{"formula": "rhombohedral Cu2FeRh3O7", "sg": "R3m, #160", "xc": "r2SCAN+U", "volume per atom [Å3/atom]": 11.5}
{"formula": "BeAl2Ge2As4", "sg": "C2", "xc": "r2SCAN+rVV10", "volume per atom [Å3/atom]": 21.4}
{"formula": "monoclinic ZnBe4Te5", "sg": "C2, #5", "xc": "r2SCAN+rVV10", "volume per atom [Å3/atom]": 23.5}
{"formula": "orthorhombic Ta24Os5Au3", "sg": "C222, #21", "xc": "r2SCAN meta-GGA", "volume per atom [Å3/atom]": 17.3}
{"formula": "tetragonal AgCuGa2Se4", "sg": "I-4, #82", "xc": "r2SCAN meta-GGA", "volume per atom [Å3/atom]": 23.3}
{"formula": "monoclinic Pb7C2", "sg": "C2/m, #12", "xc": "r2SCAN meta-GGA", "volume per atom [Å3/atom]": 27.0}
{"formula": "K4V7CuAs8", "sg": "C2", "xc": "r2SCAN meta-GGA", "volume per atom [Å3/atom]": 23.0}
{"formula": "Cu2S", "sg": "P43212", "case": "no spin", "observed": "Cu2S (P43212): volume = 15.02 Å³/atom (diffraction)", "xc": "r2SCAN+rVV10", "volume per atom [Å3/atom]": 14.3}
{"formula": "orthorhombic Rb2AgO(NO3)", "sg": "Pca2_1, #29", "xc": "r2SCAN meta-GGA", "volume per atom [Å3/atom]": 18.7}
{"formula": "GeWO5", "sg": "P-1", "xc": "r2SCAN+rVV10", "volume per atom [Å3/atom]": 10.3}
{"formula": "triclinic La6Mg5Ti5O24", "sg": "P-1, #2", "xc": "r2SCAN meta-GGA", "volume per atom [Å3/atom]": 11.9}
{"formula": "monoclinic CrGa4Ge", "sg": "Cm, #8", "xc": "r2SCAN meta-GGA", "volume per atom [Å3/atom]": 18.2}
{"formula": "chalcopyrite ZnGeP2", "sg": "I-42d, #122", "observed": "volume = 20.05 Å³/atom (diffraction)", "xc": "r2SCAN+rVV10", "volume per atom [Å3/atom]": 19.7}
{"formula": "rhombohedral NiSnTe3", "sg": "R-3, #148", "xc": "r2SCAN+rVV10", "volume per atom [Å3/atom]": 27.0}
{"formula": "tetragonal Sn", "sg": "I4/mmm, #139", "case": "spin polarisation off", "observed": "Sn (I41/amd): volume = 27.05 Å³/atom (diffraction)", "xc": "r2SCAN meta-GGA", "volume per atom [Å3/atom]": 30.9}
{"formula": "orthorhombic CaRuSiSe5", "sg": "Pmmn, #59", "xc": "r2SCAN meta-GGA", "volume per atom [Å3/atom]": 25.8}
{"formula": "Mn3RuSi4", "sg": "R3", "xc": "r2SCAN meta-GGA", "volume per atom [Å3/atom]": 12.3}
{"formula": "monoclinic La2YRhO6", "sg": "P2_1/c, #14", "xc": "r2SCAN meta-GGA", "volume per atom [Å3/atom]": 13.9}
{"formula": "tetragonal MnRhAl2", "sg": "I4/mmm, #139", "xc": "r2SCAN meta-GGA", "volume per atom [Å3/atom]": 13.6}
{"formula": "orthorhombic La2ZnS4", "sg": "Pnma, #62", "xc": "r2SCAN+rVV10", "volume per atom [Å3/atom]": 24.3}
{"formula": "NiFe2Cl6", "sg": "C2/c", "xc": "r2SCAN+U+rVV10", "volume per atom [Å3/atom]": 22.3}
{"formula": "rhombohedral Zr3Cd2B4", "sg": "R3m, #160", "xc": "r2SCAN meta-GGA", "volume per atom [Å3/atom]": 14.2}
{"formula": "ScBe2B12", "sg": "Fm-3m", "xc": "r2SCAN meta-GGA", "volume per atom [Å3/atom]": 7.1}
{"formula": "Ag3ZrNbS5", "sg": "P3", "case": "no spin", "xc": "r2SCAN+rVV10", "volume per atom [Å3/atom]": 21.2}
{"formula": "monoclinic Ru2VO7", "sg": "P2_1/c, #14", "xc": "r2SCAN+rVV10", "volume per atom [Å3/atom]": 10.3}
{"formula": "tetragonal LiV2Co2Pd7", "sg": "P4/mmm, #123", "xc": "DFT (PBEsol)", "volume per atom [Å3/atom]": 13.3}
{"formula": "Mo2AlC MAX phase", "sg": "P63/mmc", "xc": "r2SCAN meta-GGA", "volume per atom [Å3/atom]": 13.2}
{"formula": "monoclinic Mg3Ta2N4", "sg": "P2_1/m, #11", "xc": "r2SCAN meta-GGA", "volume per atom [Å3/atom]": 11.6}
{"formula": "monoclinic Hf3O4H4", "sg": "P2_1/m, #11", "xc": "r2SCAN meta-GGA", "volume per atom [Å3/atom]": 8.9}
{"formula": "NiSi3", "sg": "Cmce", "xc": "r2SCAN meta-GGA", "volume per atom [Å3/atom]": 13.1}
{"formula": "Cu6FeSbO8", "sg": "C2/m", "xc": "r2SCAN+U", "volume per atom [Å3/atom]": 12.1}
{"formula": "orthorhombic CaRu2O5", "sg": "Pnma, #62", "case": "spin polarisation off", "xc": "r2SCAN meta-GGA", "volume per atom [Å3/atom]": 10.7}